First-principles data

crystal  space group  system  functional  remark  work function [eV]  expt.
Pt2Mo-type VNi2  -  (010) surface, 8.8 Å film  DFT-LDA  -  4.75  -
D022 TiAl3  -  (100) surface, 3.8 Å film  DFT-LDA  -  4.43  -
CsCl-type PdIn  -  (110) surface, 11.5 Å film  optB86b-vdW  -  4.69  -
Fe3NiB2  No. 42  (110) surface, 3.6 Å film  DFT (PBEsol)  -  4.52  -
RuP  No. 62  (100) surface, 11.0 Å film  DFT (PBE)  -  4.78  -
millerite (NiS)  R3m  (11-20) surface, 18.8 Å film  DFT (PBE)  -  5.14  -
WMoO6  Amm2  sheet, 2 layers  rev-vdW-DF2  doubtful  8.14  -
bcc Mo  -  (110) surface, 13.4 Å film  DFT (PBE)  -  4.53  work function 4.95 eV ((110) face)